First-principles data

Compound & Space group & System & Theory & Result & experiment \\
\hline
hafnium oxide (HfO₂) & No. 29 & pressure: 8 GPa & optB88-vdW & calculated smallest valence-to-conduction band gap at the same k-point 4.637 eV & HfO2 (monoclinic, P21/c) at ambient pressure: smallest direct gap 5.61 eV (powder, 300 K, diffuse reflectance) \\
vanadium tin sulfide (VSnS₄) & No. 156 & collinear AFM, moments changing sign from one (0001) plane to the next & PBE+D3(BJ) & volume 19.8 Å³ per atom & - \\
titanium bismuth iodide (TiBiI) & No. 156 & pressure: 1 GPa & r2SCAN+rVV10+SOC & density of states N(E) averaged over approximately EF ± 0.2 eV 1.209 states/eV per atom; average Fermi velocity 1.531 10⁵ m/s & - \\
ordered InSb₀.₅As₀.₅ & No. 115 & - & GGA-PBEsol & modulus of rigidity (Hill average) 22.35 GPa; aggregate Young's modulus Y (VRH) 58.13 GPa; elastic modulus C11 82.61 GPa; elastic modulus C12 24.95 GPa; elastic modulus C13 38.55 GPa; elastic modulus C33 67.36 GPa & - \\
cesium cadmium bromide (CsCdBr₃) & No. 194 & ε_[11-20] = -1%, uniaxial & PET-OMAD-S (machine-learned potential) & ΔE vs. the undeformed cell 0.248 meV atom⁻¹; longitudinal stress in uniaxial tension (+) or compression (−) -0.242 GPa & - \\
ordered Ag₂Ge₀.₅Si₀.₅Sb₂ & No. 38 & - & GGA-PBEsol & formation enthalpy 0.26 eV per atom & - \\
thortveitite-type Ca₂As₂O₇ & - & - & GGA-PBEsol & density ρ 3.570 g/cc; average nearest-neighbour interatomic distance 1.810 Å; lattice parameter a 7.052 Å; b lattice parameter 9.338 Å; c lattice constant 4.931 Å; conventional-cell β 101.5 ° & - \\
scandium indium gallium nitride (Sc₃In₂GaN₆) & No. 12 & - & GGA-PBE & electron effective mass 0.24 m_e & - \\
In2SeS & P-6m2 & -2% biaxial strain in the (0001) plane & rev-vdW-DF2 & electron effective mass 0.11 m_e & - \\
rhombohedral SbI₃ & No. 148 & - & rev-vdW-DF2 & calculated bandgap energy 1.95 eV & band gap 2.1 eV (single crystal, 295 K, optical absorption) \\
HgCd2Te3 & P3m1 & - & PET-OMat-S (machine-learned potential) & volume 36.6 Å³ per atom & - \\
ordered Mg₀.₁₂₅Hg₀.₈₇₅S₀.₇₅Se₀.₂₅ & No. 156 & - & PET-MAD-S 1.6 (machine-learned potential) & formation enthalpy -0.41 eV per atom & - \\